rock-salt niobium monocarbide (0 0 1) [Fm-3m], 4.5 Å thick film by DFT-PBE => average nearest-neighbor distance ⟨dNN⟩ 2.135 angstrom, slab thickness between the outermost nuclei 2.242 angstrom, shortest interatomic contact 2.135 angstrom
Mn2FeCuO6 [R3], neutral antisite Fe on the Cu sublattice, 40-atom simulation cell by DFT-PBEsol (remark: doubtful: the moment doesn't fit the electron count, so bands are partly filled on this k-mesh) => total magnetization of the cell 9.487 μB, maximum spin magnetic moment on a single atom 3.311 μB
3R-MoSe2 [R3m], sheet, 4 layers by rev-vdW-DF2 (remark: doubtful) => conduction band minimum below the vacuum level 4.22 eV
B2 RuAl (1 1 0), 4.2 Å thick film by RPBE (remark: doubtful: it includes the strain energy of another functional's geometry) => surface energy σ 2.22 J/m^2
IrZr2 [I4/mcm] by PET-MAD-S 1.6 (machine-learned potential) => atomic volume 20.3 Å³ per atom
Si4GeC [Pm] by DFT-PBEsol => atomic volume 16.2 Å³ per atom
NiAs-type PtSb, neutral Sb vacancy, 32-atom simulation cell by DFT-PBE => average outward displacement of the defect's nearest neighbors 0.087 angstrom, maximum atomic displacement in the host lattice 0.118 angstrom
Sc3In5BAl3N12 [P31m] by DFT (LDA) => atomic volume 12.6 Å³ per atom
zinc germanium nitride (ZnGeN2) [R3m], (11-20) face, 4.8 Å thick film by DFT-PBEsol => computed bandgap energy 0.52 eV; vs observed: bulk ZnGeN2 (Pna21): band gap 3.2 eV
ZnMg2O3 (0 0 1) [Immm], 9.1 Å thick film by DFT-r2SCAN (remark: doubtful: it includes the strain energy of another functional's geometry) => surface energy σ 2.28 J/m^2
2H-molybdenum ditelluride [P63/mmc], sheet, thickness of 3 layers by HSE06@PBE => computed Eg^dir 1.439 eV; vs observed: bulk MoTe2 (P63/mmc): smallest direct gap 1.03 eV (room-temperature photoluminescence)
MgZnO2 [R-3m], neutral Mg vacancy, 28-atom cell by DFT-PBE => total magnetization of the cell 2 μB, maximum spin magnetic moment on a single atom 0.206 μB
AgW2 [Fmmm] by DFT (LDA) => atomic volume 15.6 Å³ per atom
ordered W0.5Mo0.5SeTe [P-6m2], S at the Se position, substitution level 1/8 by rev-vdW-DF2 => ΔE_sub -0.49 eV
ordered Ge0.5Si0.5O2 (1 0 0) [Cmmm], 6.1 Å thick film by PW91 (remark: doubtful: it includes the strain energy of another functional's geometry) => surface energy σ 0.77 J/m^2
GeTiO3 [R-3], sheet, 1-layer-thick film by rev-vdW-DF2 => computed bandgap energy 1.85 eV
Ni2Pd2PtFe (1 0 0) [C2], 8.7 Å thick film by DFT-PBEsol => WF 5.23 eV
Sn2CuAu (11-20) [P312], 11.0 Å thick film by DFT (LDA) => near-Fermi-level density of states (DOS, window half-width ≈ 0.2 eV) 0.440 states/eV per atom
AlGaNP (11-20) [P3m1], 6.9 Å thick film by DFT (LDA) => computed Eg^dir 1.555 eV
Ga6PAs5 [P3m1], Si at the Ga position (site 4 of 6), substitution level 1/18 by DFT-PBEsol (remark: doubtful) => ΔE_sub 1.25 eV
nickeline (NiAs) [P63/mmc], neutral Ni vacancy, 32-atom cell by DFT-PBE => near-Fermi-level density of states (DOS, window half-width ≈ 0.4 eV) 0.588 states/eV per atom
Zn2MgO3 [Cmc21], Ni at the Zn position (site 2 of 2), substitution level 1/8 by DFT-PBE => cell parameter a 3.299 angstrom, lattice constant b 17.07 angstrom, c 5.213 angstrom, avg. dopant–NN distance (4 neighbors) 1.995 angstrom, atomic volume change ΔΩ/Ω0 -0.344 %
β-indium monoselenide [P63/mmc], sheet, 1-layer-thick film by PBEsol+D3 => conduction band minimum below the vacuum level 4.19 eV; vs observed: InSe (layered, R3m): electron affinity 4.45 eV (few layers)
Ag2GeWSe6 [R3] by DFT-PBEsol => cell parameter a 6.533 angstrom, c 17.91 angstrom